Simulation summary

r²SCAN+U+rVV10 predicts that copper(II) chromate [P-1] (remark: the magnetic order is undecided) has a net magnetization of 0.17 Bohr magnetons per atom.
r²SCAN0 predicts that strontium peroxide [I4/mmm] (remark: without LO-TO splitting) has an ω_max(Γ) of 1001 1/cm. In experiments on it, the highest zone-centre phonon is 865 cm⁻¹ (powder, Raman).
HSEsol gives CuIn₁₅S₁₆Te₈ [Cm] a formation enthalpy of -0.51 eV atom⁻¹.
DFT (r2SCAN) predicts that Y2(CN2)3 [C2/m] has a net magnetization of 0.00 Bohr magnetons per atom.
DFT (r2SCAN) predicts that CeK₂O₃ [C2/m] has a calculated density of 4.20 g/cm^3, an energy above the convex hull of competing phases of -122 meV per atom and an E_coh per atom of 5.01 eV atom⁻¹.
hybrid DFT (HSE06) gives BrCaMgSb [P6₃mc] a computed Eg of 2.35 eV.
r²SCAN+rVV10 gives Bi₂ScZr [R-3m] a shear modulus G of 38 GPa and a Young's modulus E of 98 GPa.
DFT (r2SCAN) gives LaGaO3 [P4/mbm] a calculated density of 7.25 g/cm^3 and an E_coh per atom of 6.00 eV atom⁻¹. As measured, LaGaO3 (perovskite, Pnma) has a density of 7.208 g/cm³ (from unit-cell volume).
DD-RSH-CAM with spin-orbit coupling gives AlAs₃In₂ [Cc] a computed difference between the lowest direct and fundamental band gaps (E_dir − Eg) in DD-RSH-CAM of 0.00 eV.
DFT (r2SCAN) predicts that SrAl2Te2SeS [R3m] has a formation enthalpy of -1.21 eV atom⁻¹.
DFT (r2SCAN) predicts that Ba₄IrO₇ [Pc] has a net magnetization of 0.00 Bohr magnetons per atom.
r²SCANh predicts that MgZn2N2 [P-3m1] has a computed direct band gap of 1.40 eV, a calculated density of 5.63 g/cm^3 and an energy above the convex hull of competing phases of 34 meV per atom.
hybrid DFT (HSE06) gives CuGaAl2S5 [C2] a computed direct band gap of 2.98 eV and a bandgap calculated with spin–orbit coupling (SOC) of 2.98 eV.
DFT (r2SCAN) predicts that a Hᵢ center in AgBaIn₄ [Cmcm] has a binding energy Eb of one inserted H atom of -0.26 eV, a volume occupied by a single inserted H atom of 9.7 Å3 and a H-induced change in net cell magnetic moment (one atom added) of 0.00 μ_B.
r²SCAN+U+rVV10 gives the (100) Cu₅O₆ surface [C2/m] an electron work function of 6.53 eV.
DFT (r2SCAN) gives the (131) NiSi₃Y surface [Cmmm] (slab: large) a r²SCAN ΔE_ads(H) of -0.28 eV, a r²SCAN ΔE_ads(S) of -2.21 eV and a r2SCAN adsorption energy of H relative to that of S of 1.92 eV.
the study of a defect (r²SCAN, against HSE06's band edges) gives interstitial F in Al2GeO5 [P-1] a defect formation energy E_f (EF at midgap, most favorable chemical potentials) of 4.75 eV and an E_f(F_i) at EF = E_VBM + Eg/2 with μ_F at its elemental value of 1.52 eV.
DFT (r2SCAN) gives the dilute limit of P doping in orthorhombic dimolybdenum carbide an E_sol(P_Mo) of 2.94 eV, a solution energy of P on the Mo site at saturation of 4.28 eV and a misfit volume of substitutional phosphorus on the molybdenum sublattice of 1.8 Å3.
DFT (r2SCAN) predicts that the (01-12) Fe₃PdZr₂ surface [R-3m] has a surface energy per unit area of 2.21 J/m^2.
DFT (r2SCAN) gives BaPd₂Sn [P6₃/mmc] an energy above the convex hull of competing phases of 25 meV per atom and a density of states at the Fermi level of 0.58 per eV per atom.
DFT (PBEsol) predicts that BPd₆Y₂ [R-3m] has a mean atomic volume of 15.8 Å³/atom.
r²SCAN+rVV10 gives Ga₁₁Sb₁₂Tl [P3m1] a calculated density of 5.78 g/cm^3, an energy above the convex hull of competing phases of 20 meV per atom and an E_coh per atom of 3.04 eV atom⁻¹.
hybrid DFT (HSE06) gives BiCe₈O₂₄Th₃ [P3m1] a computed Eg of 1.03 eV.
HSE06+D3 predicts that AgGaHg₂Te₄ [I-42m] has a computed Eg of 0.73 eV.
DFT (r2SCAN) gives C₂Cr₃MoN₂ [Fmm2] (remark: the magnetic order is undecided) a highest magnetic moment on any atom of 0.91 μ_B, a Js of 0.00 T and an absolute spin polarisation at the Fermi level of 0.00 %.
DFT (r2SCAN) predicts that FeMnSi [Pnma] has a shear modulus G of 83 GPa and a Young's modulus E of 214 GPa.
DFT (r2SCAN) gives a Hᵢ center in AlFeNi₄ [P4/mmm] a H-induced change in net cell magnetic moment (one atom added) of -0.76 μ_B and a net moment loss −ΔM on addition of one H atom of 0.76 μ_B.
DFT (r2SCAN) gives Ba2PbHfO6 [R-3] a calculated density of 8.32 g/cm^3, an energy above the convex hull of competing phases of -1 meV per atom and an E_coh per atom of 5.82 eV atom⁻¹.
the study of a defect (r²SCAN, against HSE06's band edges, with one trapped carrier's self-interaction removed) predicts that a V_Ag center in AgNb₃O₈ [C2/c] has a defect formation energy E_f (EF at midgap, most favorable chemical potentials) of 0.26 eV.
r²SCAN+rVV10 predicts that Al₄F₂₄InK₄Na₄Tl₃ [P-43m] has a K0 of 58 GPa.
DFT (r2SCAN) predicts that IrP₂Ru [P2₁/m] has a calculated density of 10.55 g/cm^3, an energy above the convex hull of competing phases of 74 meV per atom, an E_coh per atom of 5.64 eV atom⁻¹ and a density of states at the Fermi level of 0.17 per eV per atom.
DFT (r2SCAN) gives Nb₃O₉Sm [Pna2₁] a K0 of 179 GPa.